delafossite CuGaO2 (R-3m, No. 166) by LAK => cell volume per atom 11.4 Å3/atom [measured: volume 11.32 Å³/atom (diffraction)]
Na2SO3 (P-3) by vdW-DF2 => cell volume per atom 13.7 Å3/atom [measured: volume 13.10 Å³/atom (diffraction)]
barium zinc tungsten oxide (Ba2ZnWO6) (Fm-3m, No. 225) by r2SCAN+D4 => cell volume per atom 13.3 Å3/atom [measured: volume 13.37 Å³/atom (diffraction)]
stibnite-type Bi2S3 by r2SCAN+D4 => cell volume per atom 25.3 Å3/atom [measured: volume 24.91 Å³/atom (diffraction)]
zirconium silicide (ZrSi2) (Cmcm, No. 63) by LDA => cell volume per atom 16.0 Å3/atom [measured: volume 16.79 Å³/atom (diffraction)]
KSi2P3 (C2/c) by RPBE => cell volume per atom 23.9 Å3/atom [measured: volume 22.44 Å³/atom (296 K, diffraction)]
C15 GdFe2 by PBEsol => cell volume per atom 15.0 Å3/atom
copper niobium oxide (CuNb3O8) (P2_1/c, No. 14) by MS2 => cell volume per atom 11.5 Å3/atom [measured: volume 11.67 Å³/atom (diffraction)]
hexagonal Ni2P by r2SCAN+rVV10 => cell volume per atom 10.8 Å3/atom [measured: volume 11.17 Å³/atom (diffraction)]
calcium iridium oxide (CaIrO3) (Cmcm, No. 63) by AM05 => cell volume per atom 11.2 Å3/atom [measured: volume 11.31 Å³/atom (293 K, diffraction)]
Cs2AgSbCl6 double perovskite (Fm-3m, No. 225) by optB86b-vdW => cell volume per atom 30.2 Å3/atom [measured: volume 30.32 Å³/atom (213 K, diffraction)]
strontium gallium oxide (SrGa2O4) (P2_1/c, No. 14) by r2SCAN+D3 => cell volume per atom 14.2 Å3/atom [measured: volume 14.42 Å³/atom (diffraction)]
YbB6 (Pm-3m) by AM05 => cell volume per atom 9.8 Å3/atom
delta-AlO(OH) (Pmn2_1, No. 31) by PBEsol => cell volume per atom 7.0 Å3/atom [measured: volume 7.05 Å³/atom (diffraction)]
C15 NbCo2 (Fd-3m) by RPBE => cell volume per atom 13.0 Å3/atom [measured: volume 12.95 Å³/atom (diffraction)]
spinel CdIn2S4 by r²SCAN => cell volume per atom 23.2 Å3/atom [measured: volume 22.48 Å³/atom (diffraction)]
periclase (MgO) by r2SCAN0 => cell volume per atom 9.1 Å3/atom [measured: volume 9.35 Å³/atom (300 K, diffraction)]
InPS4 (I-4) by r2SCAN+D4 => cell volume per atom 24.2 Å3/atom [measured: volume 23.87 Å³/atom (diffraction)]
Hg3Se2Br2 (C2/m) by r2SCANh => cell volume per atom 30.2 Å3/atom [measured: volume 28.79 Å³/atom (diffraction)]
GdN (Fm-3m) by r2SCAN+D4 => cell volume per atom 15.2 Å3/atom [measured: volume 15.62 Å³/atom (diffraction)]
Gd4GaSbS9 (Aea2) by r²SCAN => cell volume per atom 22.5 Å3/atom [measured: volume 22.16 Å³/atom (293 K, diffraction)]
Li2MoO3(TeO3) (P21/c) by PBEsol => cell volume per atom 12.0 Å3/atom [measured: volume 12.17 Å³/atom (293 K, diffraction)]
thallium tin sulfide (Tl2SnS3) (C2/m, No. 12) by revPBE+D3 (remark: D3 may have made this false) => cell volume per atom 28.9 Å3/atom [measured: volume 27.15 Å³/atom (diffraction)]
NaCl-type BaO by rev-vdW-DF2 => cell volume per atom 21.1 Å3/atom
Ca3ZrSi2O9 (P21/c) by r2SCANh => cell volume per atom 13.0 Å3/atom [measured: volume 13.05 Å³/atom (diffraction)]
rock-salt EuTe by r²SCAN => cell volume per atom 34.7 Å3/atom [measured: volume 35.68 Å³/atom (diffraction)]
pseudo-hollandite TlCr5Se8 by PBEsol => cell volume per atom 19.5 Å3/atom [measured: volume 20.76 Å³/atom (diffraction)]
rock-salt CaS (Fm-3m, No. 225) by r²SCAN => cell volume per atom 23.1 Å3/atom [measured: volume 23.03 Å³/atom (diffraction)]
Ba3V2O8 (R-3m) by r²SCAN => cell volume per atom 15.9 Å3/atom [measured: volume 15.70 Å³/atom (diffraction)]
TaCl3 (C2/m) by revPBE+D3 => cell volume per atom 22.4 Å3/atom [measured: TaCl3 (Fd-3m): volume 41.17 Å³/atom (diffraction)]
spinel ZnCr2S4 by PBEsol => cell volume per atom 17.1 Å3/atom [measured: volume 17.72 Å³/atom (diffraction)]
K4Ge(P2S6)2 (C2/c, No. 15) by HSE06+D3 => cell volume per atom 24.2 Å3/atom [measured: volume 25.91 Å³/atom (293 K, diffraction)]